C5SnN8 (I-4), at 3 gigapascals
functional: PBE0@PBE
calculated bandgap energy: 2.87 eV

vacancy-ordered double perovskite Cs2PtI6, ε_biax = -1.2% in the (001) plane
functional: WC
calculated bandgap energy: 0.40 eV
experiment: unstrained Cs2PtI6 (Fm-3m): optical gap = 1.3 eV (powder, UV-vis-NIR with integrating sphere)

Sb2Br2ClI3, ultrathin sheet
functional: HSEsol
calculated bandgap energy: 3.01 eV

L10 FePt (P4/mmm), +0.8% biaxial strain in the (001) plane
functional: WC
calculated bandgap energy: 0.00 eV

SnGeO2 (I4mm)
functional: HSE06
calculated bandgap energy: 0.91 eV

In2PAs (R3m)
functional: HSE06
calculated bandgap energy: 0.59 eV

Ga2PAs (Pmn21), ε_biax = +2% in the (001) plane
functional: GW (G0W0@PBEsol)
calculated bandgap energy: 1.54 eV
experiment: unstrained Ga2PAs (alloy, F-43m): band gap = 2.0 eV (300 K)

K2TaNbO6 (Amm2)
functional: PBE0@PBE
calculated bandgap energy: 4.50 eV
experiment: KTa0.5Nb0.5O3 (alloy): band gap = 3.6 eV

PtNi3 (Pm-3m), with the lattice vectors of MnNi3
functional: r2SCAN
calculated bandgap energy: 0.00 eV

ScAlN2 (P-4m2)
functional: AM05
calculated bandgap energy: 2.08 eV

rhombohedral B13C2
functional: PBEsol
calculated bandgap energy: 0.00 eV

cinnabar-type HgSe
functional: GW (G0W0@PBE)
calculated bandgap energy: 1.08 eV
experiment: HgSe (F-43m): band gap = 0.0 eV (zero-gap material)

TaSbI (P3m1)
functional: rev-vdW-DF2
calculated bandgap energy: 0.00 eV

Li3As (P63/mmc)
functional: HSE06@PBE
calculated bandgap energy: 1.18 eV

ScTaMgAs (Pmmn)
functional: r2SCAN
calculated bandgap energy: 0.00 eV

Cu2ZnSiS4 (Pmn21), ε_biax = -3.6% in the (001) plane
functional: PBE
calculated bandgap energy: 1.75 eV
experiment: unstrained Cu2ZnSiS4 (orthorhombic, wurtzite-derived, Pmn21): band gap = 3.25 eV

GaScO3 (Cm)
functional: LDA
calculated bandgap energy: 2.80 eV

Na2Zn2O3 (P21/c), ε_biax = -1.2% in the (100) plane
functional: PBEsol+D3(BJ)
calculated bandgap energy: 1.10 eV

rock salt PbTe
functional: GW (G0W0@LDA)
calculated bandgap energy: 1.06 eV
experiment: band gap = 0.32 eV (direct)

Zn2HfSnO6 (R3), [0001]–[11-20] shear strain: +3%
functional: AM05
calculated bandgap energy: 2.49 eV

InGa4Sb5 (R3m), with the lattice vectors of InAl4Sb5
functional: PBEsol
calculated bandgap energy: 0.00 eV

Pb2InTaO6 (I4/m)
functional: PBEsol
calculated bandgap energy: 2.23 eV

alpha-Li3N, uniaxially strained by -1% along [0001]
functional: BLYP
calculated bandgap energy: 1.40 eV
experiment: unstrained Li3N (hexagonal alpha-Li3N, P6/mmm): band gap = 2.18 eV (single crystal, optical measurement)

LiBiSn2O6 (P4/mmm)
functional: LDA
calculated bandgap energy: 1.47 eV

C15 ZrCr2
functional: RPBE
calculated bandgap energy: 0.00 eV

Ti5SiN8 (I-4), uniaxially strained by +2% along [100]
functional: PBE
calculated bandgap energy: 1.11 eV

GeSb2Se2Te2, ultrathin sheet, under an in-plane biaxial strain of +2.4%
functional: HSEsol
calculated bandgap energy: 0.55 eV

2H-InAs
functional: HSE06
calculated bandgap energy: 0.54 eV
experiment: InAs (wurtzite, P63mc): band gap = 0.48 eV (nanostructure, 10 K, polarized photocurrent spectroscopy)

PbTiO3 (R32), with the lattice vectors of PbSnO3
functional: GW (G0W0@PBEsol)
calculated bandgap energy: 1.47 eV

SrZrFe4 (F-43m), NSP calculation
functional: RPBE
calculated bandgap energy: 0.00 eV

MoTe2, ultrathin sheet, +2.4% uniaxial strain along the shortest lattice vector
functional: PBE0@PBE
calculated bandgap energy: 2.33 eV

monoclinic Ba2BiTaO6, ε_biax = -0.5% in the (001) plane
functional: PBE0@PBE
calculated bandgap energy: 4.20 eV
experiment: Ba2BiTaO6 (R-3): band gap = 3.2 eV (film, 40 nm, optical absorption)